DFT results

* NiPd2In3 (P-3m1): SevenNet-0 (machine-learned potential) (remark: without LO-TO splitting) ω_max(Γ) 150 1/cm
* Ga2CuPdHf (I-4m2, tetragonal): PET-OMat-S (machine-learned potential) (remark: without LO-TO splitting) ω_max(Γ) 277 1/cm
* SrSiTeO6 (P-6c2, hexagonal): PBEsol (remark: without LO-TO splitting) ω_max(Γ) 796 1/cm
* Ag2MgSbS4 (I-42m, tetragonal): PET-OMat-S (machine-learned potential) (remark: without LO-TO splitting) ω_max(Γ) 306 1/cm
* Cd2MgAsClI2 (Pm, monoclinic), lattice fixed to that of MgZn2AsClI2: PBEsol (remark: without LO-TO splitting) ω_max(Γ) 331 1/cm
* Pb7Si (R3m, rhombohedral): PET-OMat-S (machine-learned potential) (remark: without LO-TO splitting) ω_max(Γ) 246 1/cm
* KCs2OBr (P4/mmm, tetragonal): vdW-DF3-opt1 (remark: without LO-TO splitting) ω_max(Γ) 251 1/cm
* Cu2HgBrCl2I (P1), -0.8% biaxial strain in the (001) plane: GFN1-xTB (tight binding) (remark: without LO-TO splitting) ω_max(Γ) 245 1/cm
* ceria (cerium(IV) oxide), under biaxial strain of +2% in the (001) plane: PBEsol (remark: without LO-TO splitting) ω_max(Γ) 446 1/cm [observed: unstrained CeO2 (fluorite, Fm-3m): highest zone-centre phonon = 465 cm⁻¹]
* ZrSi2CGe2 (Imm2): r²SCAN (remark: without LO-TO splitting) ω_max(Γ) 797 1/cm
* CoTlSi (P21/m): PBEsol (remark: without LO-TO splitting) ω_max(Γ) 408 1/cm
* PtRh4 (I4/m, tetragonal): HSE06 (remark: without LO-TO splitting) ω_max(Γ) 213 1/cm
* ZnCoV4 (P4/mmm, tetragonal): r²SCAN (remark: without LO-TO splitting) ω_max(Γ) 305 1/cm
* Rb3SbSe4 (I-43m): PET-OMAD-S (machine-learned potential) (remark: without LO-TO splitting) ω_max(Γ) 234 1/cm
* B19 nickel titanium: MACE-MPA-0 (machine-learned potential) (remark: without LO-TO splitting) ω_max(Γ) 244 1/cm
* Zn2TiSi (P4/mmm, tetragonal), under biaxial strain of -1% in the (001) plane: r²SCAN (remark: without LO-TO splitting) ω_max(Γ) 354 1/cm
* Hg2Mg2SeTe3 (P-4m2, tetragonal): HSE06 (remark: without LO-TO splitting) ω_max(Γ) 285 1/cm
* Ta2WSiC4 (P3m1), +0.8% biaxial strain in the (0001) plane: r²SCAN (remark: without LO-TO splitting) ω_max(Γ) 725 1/cm
* Zn3Hg2S2Te3 (R3m, rhombohedral), strained +3% in shear between [1-100] and [11-20]: PBEsol (remark: doubtful: differences from other cells or methods may come from unequal k-meshes, smearings or other settings; without LO-TO splitting) ω_max(Γ) 308 1/cm
* NiTiZrSi3 (Amm2, orthorhombic): HSE06 (remark: without LO-TO splitting) ω_max(Γ) 413 1/cm
* Pb3GeO4 (I4mm): PBEsol (remark: doubtful: it relaxed to a cell whose proportions differ from the given one's by over 8%; without LO-TO splitting) ω_max(Γ) 495 1/cm
* BaPt3Ag2 (P6/mmm): HSE06 (remark: without LO-TO splitting) ω_max(Γ) 203 1/cm
* In4AsPSb2 (Cm, monoclinic), strained +2.4% in shear between [010] and [100]: PET-OMat-S (machine-learned potential) (remark: without LO-TO splitting) ω_max(Γ) 281 1/cm
* MgGa2Se4 (P-42m): PBEsol (remark: without LO-TO splitting) ω_max(Γ) 300 1/cm
* hafnium tetrachloride (I-42m, tetragonal): LDA (remark: without LO-TO splitting) ω_max(Γ) 390 1/cm
* In2Ga2S3Se (Cm), +3% biaxial strain in the (100) plane: HSE06+D3(BJ) (remark: without LO-TO splitting) ω_max(Γ) 334 1/cm
* PtN2O2 (R-3m, rhombohedral), under biaxial strain of +3% in the (0001) plane: r²SCAN+D3(BJ) (remark: without LO-TO splitting) ω_max(Γ) 2498 1/cm
* Al3In4P6Sb (Cm, monoclinic): PBEsol (remark: without LO-TO splitting) ω_max(Γ) 426 1/cm
* MgIrGa (I4mm), +2% biaxial strain in the (001) plane: PBEsol (remark: without LO-TO splitting) ω_max(Γ) 327 1/cm
* Al4InSbAs4 (Imm2, orthorhombic), under biaxial strain of +1% in the (001) plane: PBEsol (remark: without LO-TO splitting) ω_max(Γ) 357 1/cm
* anatase-type stannic oxide (I41/amd, tetragonal): rigid-ion Morse (force field) (remark: without LO-TO splitting) ω_max(Γ) 773 1/cm [observed: SnO2 (P42/mnm): highest zone-centre phonon = 781 cm⁻¹ (Raman)]
* Pd2WTi3 (Cmmm, orthorhombic), at p = 4.5 GPa: HSE06 (remark: without LO-TO splitting) ω_max(Γ) 278 1/cm